Computed values

At the r²SCAN level, Ca3Sn2PbTe6 [C2/m] ((001) biaxial strain, ε = -0.5%) (remark: without LO-TO splitting) shows a highest Γ-point phonon frequency of 167 cm⁻¹. At the CHGNet 0.3.0 (machine-learned potential) level, Rb2VCl3F [Immm] (+2.4% [001] uniaxial strain, lateral dimensions fixed) (remark: not the ground state; without LO-TO splitting) shows a highest Γ-point phonon frequency of 303 cm⁻¹. According to PBEsol, Zr2V2CN [P2/m] has a softest optical mode frequency at q = 0 (negative if unstable) of 157.6 cm⁻¹, an electron-phonon coupling parameter of 0.364 and an electron mean free path at 300 K of 4.062 nm. According to PBEsol, NbO [Pm-3m] (at 2.5 GPa) has an average DOS within approximately ±0.2 eV of the Fermi level of 0.374 states/eV per atom, an isotropically averaged Drude plasma energy of 5.633 eV and a direction-averaged ρλ of 9.918 10⁻¹⁶ Ω m². According to LDA, chalcopyrite ZnGeSb2 [I-42d] ((001) biaxial strain, ε∥ = +3%, ε⊥ = 0) (remark: without LO-TO splitting) has a highest Γ-point phonon frequency of 213 cm⁻¹. At the HSE12s level, rhombohedral Sb [R-3m] (+3% biaxial strain in the (10-10) plane) shows a mean atomic volume of 32.4 Å³ per atom. As measured, unstrained Sb (R-3m) has a volume of 30.14 Å³/atom (diffraction). At the PET-OMat-S (machine-learned potential) level, Ga7NSb6 [R3m] shows a mean atomic volume of 27.5 Å³ per atom. According to PET-OMAD-S (machine-learned potential), B3PAsSb [Cm] (remark: without LO-TO splitting) has a highest Γ-point phonon frequency of 758 cm⁻¹.